First-principles data

Calculations on iron diantimonide [Pnnm, #58] with r2SCAN yield a volume per atom of 21 A^3/atom. In experiments on it, the volume is 20.32 Å³/atom (diffraction).
With r2SCAN+rVV10, we obtain for rhombohedral InF3(0001) with a cubic Ag(111) overlayer a shortest nearest-neighbor distance across the interface of 2.28 Å and an interface dipole (ID) of -1.66 eV.
Calculations on tetragonal K2PdCl4(001) with a cubic K2PtCl6(100) overlayer with r2SCAN+rVV10 yield an interfacial work of separation of 0.590 J/m^2, a shortest nearest-neighbor distance across the interface of 3.25 Å and an interface dipole (ID) of 0.722 eV.
Calculations on monoclinic Ga2Se3(010) covered by rhombohedral CaCN2(11-20) with r2SCAN+rVV10 with HSE06 band edges yield a hole barrier from CaCN2 into Ga2Se3 of -0.734 eV and an electron barrier from Ga2Se3 into CaCN2 of 2.06 eV.
Calculations on CoRu7 [P-6m2, #187] with r2SCAN yield a largest atomic magnetic moment of 1.44 Bohr magnetons, a saturation magnetization of 0.00 T, an absolute DOS spin polarization at E_F of 0.00 % and a ferromagnetic stabilization energy relative to the lowest competing magnetic order of -39 meV per magnetic atom.
With r2SCAN, we obtain for MgAl2O4 spinel [Fd-3m] a shear modulus μ of 107 GPa and a tensile modulus of 272 GPa. Measurements on MgAl2O4 (Fd-3m) find a shear modulus of 108.5 GPa (spinel, 298 K) and a Young's modulus of 237.9 GPa (spinel, ceramic, about 5% porosity, sintered).
With r2SCAN, we obtain for AuLa on amorphous ZrO2 (remark: a learned potential made the glass; this method failed a lab check: effective work function on HfO₂) a gate electrode EWF of 3.63 eV.
Calculations on D019 ZrNi3 with r2SCAN yield a bulk elastic modulus of 188 GPa.
With r2SCAN+rVV10, we obtain for cubic KH(110) with a trigonal TiTe2(0001) overlayer a shortest nearest-neighbor distance across the interface of 3.29 Å and an interface dipole (ID) of 1.32 eV.
With r2SCAN, we obtain for the MgZnBe6O8(1 1 4) surface [I-4m2, #119] a surface energy γ of 1.3 J/m^2.
With HSE06+SOC, we obtain for the interface of In0.5625Al0.0625Ga0.375As with In0.5625Al0.3125Ga0.125P, (001) orientation, at the in-plane lattice constant of InP an electron barrier from In0.5625Al0.0625Ga0.375As into In0.5625Al0.3125Ga0.125P of 0.689 eV, a hole barrier from In0.5625Al0.0625Ga0.375As into In0.5625Al0.3125Ga0.125P of 0.414 eV, a calculated energy gap of In0.5625Al0.0625Ga0.375As of 0.691 eV and a calculated energy gap of In0.5625Al0.3125Ga0.125P of 1.79 eV.
With r2SCAN+rVV10, we obtain for Fddd TiGe2(001) on Fm-3m CaSe(100) a shortest nearest-neighbor distance across the interface of 2.70 Å and an interface dipole (ID) of 1.14 eV.
Calculations on Fm-3m NaCl(100) on F-43m CuI(100) with r2SCAN+rVV10 yield an interfacial work of separation of 0.170 J/m^2, a shortest nearest-neighbor distance across the interface of 2.33 Å and an interface dipole (ID) of -1.78 eV.
With r2SCAN, we obtain for Zn4TeS3 [I-42m] a volume per atom of 22 A^3/atom.
Calculations on rhombohedral Al2O3(0001) covered by trigonal SnS2(0001) with r2SCAN+rVV10 with HSE06 band edges yield a hole barrier from SnS2 into Al2O3 of -0.366 eV and an electron barrier from Al2O3 into SnS2 of -6.28 eV.
With r2SCAN+rVV10, we obtain for cubic Cu(111) with a rhombohedral PdCoO2(0001) overlayer an interfacial work of separation of 4.24 J/m^2, a shortest nearest-neighbor distance across the interface of 2.37 Å and a ΔΦ (PdCoO2 relative to Cu) of -0.494 eV.